Crystal & Symmetry & System & Method & Remark & Result & experiment \\
\hline
Zn$_2$SiO$_4$ & I$\bar{4}$2d & -1.5% (001) biaxial strain & r2SCAN meta-GGA & - & volume per atom 11.3 Å^3/atom & unstrained Zn2SiO4 (R-3): volume 12.46 Å³/atom (diffraction) \\
GaAl$_4$P$_5$ & R3m & +2% (0001) biaxial strain & DFT (PBEsol) & - & lattice strain Δd/d$_0$ of the (0001) planes -1.049 % & - \\
Ga$_2$InN$_3$ & R3 & uniaxially strained by -0.8% along [0001] & DFT (PBEsol) & - & calculated minimum vertical band gap 0.869 eV & - \\
Ag$_3$Pd$_3$Sb$_2$ & I$\bar{4}$m2 & - & DFT (PBE) & doubtful: it includes the strain energy of another functional's geometry & formation energy from the elements -0.12 eV/atom & - \\
Pb2SeTe & P-4m2 & - & rev-vdW-DF2 & without LO-TO splitting & highest Γ-point phonon frequency 116 cm-1 & - \\
anatase TiO$_2$ & I4$_1$/amd & - & DFT (PBEsol) & without LO-TO splitting & highest Γ-point phonon frequency 622 cm-1 & highest zone-centre phonon 639 cm⁻¹ (anatase, powder, Raman) \\
TiSi2N4 & I-42d & - & SCAN & - & calculated bandgap 2.41 eV & - \\
InGa2P3 & Imm2 & at 4 GPa & DFT (PBEsol) & - & volume per atom 20.7 Å^3/atom & - \\
GaAl$_2$As$_3$ & I$\bar{4}$m2 & uniaxially strained by +2% along [001] & DFT (PBEsol) & - & electron effective mass m* 0.08 mₑ & - \\
dolomite-type CaB$_2$SnO$_6$ & - & under an applied pressure of 8 GPa & AM05 & - & electron effective mass m* 0.77 mₑ & - \\
ferroelectric LiTaO$_3$ & R3c & - & DFT (PBEsol) & - & lattice parameter along the a axis 5.140 angstrom; lattice constant c 13.77 angstrom; density 7.460 g cm⁻³; mean nearest-neighbour distance 1.940 angstrom; minimum first-shell distance around Li 2.039 angstrom; longest Li–X distance (X = first-shell neighbor) 2.279 angstrom & a = 5.153, c = 13.781 Å (diffraction), density 7.454 g/cm³ (trigonal, 298 K, X-ray density) \\
BiIn$_3$O$_6$ & R3 & -1.2% (11$\bar{2}$0) biaxial strain & DFT (PBE) & - & electron effective mass m* 0.85 mₑ & - \\